Computed values

Q: What does rSCAN give for Ti2PdAu [Fm-3m] (in the Sc2PdAu lattice)?
A: The magnetization M is 0.66 Bohr magnetons per atom.

Q: What does PET-OMAD-S (machine-learned potential) give for Cu3Sn2 [C2/m]?
A: The formation energy from the elements is 0.09 eV/atom.

Task: estimate the GGA-PBEsol result for ScMo5 [C2/m] (pressure: 6 GPa).
Answer: density of states within about 0.2 eV of the Fermi energy 0.657 states/eV per atom

Task: estimate the r²SCAN result for CsKCd2As2 [P4mm].
Answer: formation energy from the elements -0.54 eV/atom

Q: What does PET-OMAD-S (machine-learned potential) give for BeZnCd4Se6 [Cm]?
A: The average volume per atom is 24.8 Å^3/atom.

Q: What does GGA-PBEsol give for In2AlAs2Sb [I-4m2]?
A: The lowest ω_opt(Γ) (< 0 if imaginary) is 38.72 cm⁻¹, the orientation-averaged phonon thermal conductivity at 300 K is 8.826 W m-1 K-1, the phonon thermal conductivity κph in the plane normal to c at 300 K is 10.35 W m-1 K-1 and the isotopically pure lattice thermal conductivity κ_pure at 300 K, averaged over x, y and z is 8.847 W m-1 K-1.

Q: What does HISS give for Rb2CaMgF6 [Fm-3m]?
A: The average volume per atom is 15.3 Å^3/atom.

Q: What does GGA-PBEsol give for Hf3TiC2N2 [P4/mmm]?
A: The C33 is 552.5 GPa, the C44 is 174.2 GPa, the Poisson's ratio (Hill) is 0.205, the aggregate compressional wave velocity VP is 6.730 km/s, the transverse acoustic velocity vT in polycrystalline form is 4.100 km/s and the Debye temperature from elastic constants is 600.5 K.

Task: estimate the GGA-PBEsol result for Ba2Pd2SiGe5 [Amm2].
Answer: average distance between Ge and its 4 nearest neighbours 2.622 Å

Q: What does r²SCAN give for Co2NiAl3 [P4/mmm] (in the Co2PtAl3 lattice) (remark: without LO-TO splitting)?
A: The highest Γ-point phonon frequency is 347 cm⁻¹.

Q: What does r²SCAN give for SnPb3S8 [P422]?
A: The density of states within about 0.4 eV of the Fermi energy is 0.022 states/eV per atom.

Task: estimate the MACE-MPA-0 (machine-learned potential) result for Ba2Cu3AgO4 [C2/m].
Answer: transverse acoustic velocity vT in polycrystalline form 1.665 km/s and Debye temperature from elastic constants 215.1 K

Task: estimate the PET-OMat-S (machine-learned potential) result for FeCoPt2Ni4 [C222].
Answer: K0 115 GPa

Q: What does rVV10 give for Ti2SSe3 [Pm] (uniaxial strain ε = +3% along [100]) (remark: without LO-TO splitting)?
A: The highest Γ-point phonon frequency is 328 cm⁻¹.

Q: What does LAK give for wurtzite MgTe (+1.5% biaxial strain parallel to (0001))?
A: The ΔE vs. the undeformed cell is 3.326 meV per atom and the average of the two in-plane principal stresses (tension taken as positive) is 1.016 GPa.

Task: estimate the mBEEF result for Ca2SbN3 [C2/c].
Answer: calculated direct gap Eg,dir 1.911 eV

Q: What does PET-MAD-S 1.6 (machine-learned potential) give for PbSnSSe [R-3m]?
A: The C44 is 38.50 GPa, the Poisson's ratio (Hill) is 0.290, the aggregate compressional wave velocity VP is 3.546 km/s, the transverse acoustic velocity vT in polycrystalline form is 1.927 km/s and the Debye temperature from elastic constants is 213.1 K.

Q: What does PBEsol+U give for ScAuO2 [P63/mmc]?
A: The total (electronic + ionic) dielectric constant is 15.1.

Task: estimate the PET-MAD-S 1.6 (machine-learned potential) result for Ti3C2P [P63/mmc].
Answer: average volume per atom 11.7 Å^3/atom

Task: estimate the GGA-PBEsol result for CsSnBr3 [R-3c].
Answer: formation energy from the elements -1.36 eV/atom

Task: estimate the r²SCAN result for zinc-blende MgSe [F-43m].
Answer: a-axis length 5.939 Å, crystallographic density Dx 3.275 g/cc, average nearest-neighbor distance 2.572 Å and average distance between Se and its 4 nearest neighbours 2.572 Å
Experimentally, MgSe (phase not stated) has a density of 4.21 g/cm³.

Task: estimate the GGA-PBEsol result for zircon (ZrSiO4) (+1.5% biaxial strain parallel to (110)).
Answer: average volume per atom 11.0 Å^3/atom
In experiments on unstrained ZrSiO4 (I41/amd), the volume is 10.88 Å³/atom (diffraction).

Task: estimate the r²SCAN result for CdBr3 [C2] (remark: doubtful: it relaxed to a cell whose proportions differ from the given one's by over 8%).
Answer: lowest ω_opt(Γ) (< 0 if imaginary) 31.39 cm⁻¹

Q: What does MS1 give for GaAs [P63/mmc]?
A: The density of states within about 0.2 eV of the Fermi energy is 0.411 states/eV per atom.